r2SCAN predicts that NaAgCl<sub>2</sub> (sodium silver chloride) (space group P-3m1) has a volume of 21.5 Å^3/atom.

PBEsol gives Hf<sub>2</sub>TiNb<sub>2</sub>N<sub>5</sub> (hafnium titanium niobium nitride) (space group Immm) (+0.75% isotropic strain within the (010) plane) a volume of 10.7 Å^3/atom.

PBE predicts that Ta<sub>3</sub>SbO<sub>10</sub> (space group Pm) (ε_[010] = +1.5%, uniaxial) has a volume of 14.3 Å^3/atom.

rigid-ion Morse (force field) predicts that Ca<sub>2</sub>ZnO<sub>3</sub> (calcium zinc oxide) (space group Immm) has a volume of 12.2 Å^3/atom.

PBE+D3(BJ) gives SbVSe<sub>4</sub> (space group P-6m2) (-1% isotropic strain within the (0001) plane) a volume of 21.9 Å^3/atom.

r2SCAN gives TiNi2Zn (space group Fm-3m) a volume of 12.3 Å^3/atom.

PBEsol gives LiScO2 (space group R-3m) a volume of 10.0 Å^3/atom.

PET-MAD-S 1.6 (machine-learned potential) predicts that tetragonal PTO (space group P4mm) (ε_[001] = +0.5%, uniaxial) has a volume of 13.1 Å^3/atom. As measured, unstrained PbTiO3 (P4mm) has a volume of 12.68 Å³/atom (298 K, diffraction).

EAM (force field) gives molybdenum (ε_[111] = +2.4%, uniaxial) a volume of 15.8 Å^3/atom. Experimentally, unstrained Mo (Im-3m) has a volume of 15.59 Å³/atom (diffraction).

PBE predicts that Si3Ge5 (space group P-43m) has a volume of 22.4 Å^3/atom.

SevenNet-l3i5 (machine-learned potential) gives MnMoN<sub>2</sub> (manganese molybdenum nitride) (space group P-6m2) (+2% isotropic strain within the (11-20) plane) a volume of 9.7 Å^3/atom.

MACE-MPA-0 (machine-learned potential) gives CaCd<sub>2</sub>P<sub>2</sub> (calcium cadmium phosphide) (space group P-3m1) a volume of 23.0 Å^3/atom. Measurements on it find a volume of 22.28 Å³/atom (diffraction).

PBE predicts that ordered Ge<sub>0.25</sub>Si<sub>0.75</sub> (space group C2/m) (ε_[100] = -1.5%, uniaxial) has a volume of 21.1 Å^3/atom.

r2SCAN+D4 predicts that alpha-quartz silica has a volume of 12.4 Å^3/atom. When it is measured, the volume is 12.55 Å³/atom (diffraction).

PBEsol predicts that ordered Cd<sub>0.5</sub>Zn<sub>0.5</sub>Te (space group P-4m2) (ε_[100] = -0.5%, uniaxial) has a volume of 30.9 Å^3/atom.

r2SCAN predicts that TaWRu3Co3 (space group P4mm) has a volume of 13.0 Å^3/atom.

PET-OMat-S (machine-learned potential) predicts that CsRbSn<sub>2</sub>Cl<sub>6</sub> (cesium rubidium tin chloride) (space group P4/mmm) has a volume of 35.5 Å^3/atom.

rigid-ion Morse (force field) predicts that ordered Sn<sub>0.5</sub>Si<sub>0.5</sub>O<sub>2</sub> (space group R-3m) has a volume of 22.3 Å^3/atom.

PBE+rVV10L gives B1 aluminum nitride a volume of 8.4 Å^3/atom. As measured, AlN (P63mc) has a volume of 10.43 Å³/atom (diffraction).

PET-OMat-S (machine-learned potential) gives GdInPb (space group P63/mmc) a volume of 28.5 Å^3/atom.

PET-MAD-S 1.6 (machine-learned potential) gives TaVN2 (space group Pmm2) a volume of 9.8 Å^3/atom.

PBE gives HfV<sub>2</sub>MoN<sub>4</sub> (hafnium vanadium molybdenum nitride) (space group P2/m) a volume of 10.0 Å^3/atom.

rigid-ion Morse (force field) predicts that MgZnSiGeO<sub>6</sub> (space group R3) (-3% isotropic strain within the (0001) plane) has a volume of 9.1 Å^3/atom.

PBEsol predicts that VMoZn<sub>6</sub> intermetallic (space group P4/mmm) (+0.8% isotropic strain within the (100) plane) has a volume of 13.6 Å^3/atom.

SevenNet-l3i5 (machine-learned potential) gives Nb<sub>8</sub>C<sub>5</sub> (niobium carbide) (space group R-3m) a volume of 13.6 Å^3/atom.

PBE gives hexagonal MnNiGe (space group P6<sub>3</sub>/mmc) (ε_[1-100] = -1.5%, uniaxial) a volume of 12.6 Å^3/atom.

SevenNet-l3i5 (machine-learned potential) gives AlGa<sub>2</sub>P<sub>3</sub> (aluminum gallium phosphide) (space group I-4m2) (+2% isotropic strain within the (001) plane) a volume of 21.2 Å^3/atom.

PET-OMAD-S (machine-learned potential) gives B2NP (space group R3m) (+1.5% biaxial strain in the (0001) plane) a volume of 8.9 Å^3/atom.

MACE-MPA-0 (machine-learned potential) gives Mg<sub>2</sub>TiSiO<sub>6</sub> (space group R3) (ε_[0001] = -1.2%, uniaxial) a volume of 9.7 Å^3/atom.

PET-MAD-S 1.6 (machine-learned potential) gives GaAlSe3 (space group C2/m) a volume of 22.5 Å^3/atom.

SevenNet-l3i5 (machine-learned potential) gives Mg2CdCaSe4 (space group Cm) a volume of 29.7 Å^3/atom.

PBE predicts that CuZnO<sub>2</sub> (copper zinc oxide) (space group P-4m2) has a volume of 12.0 Å^3/atom.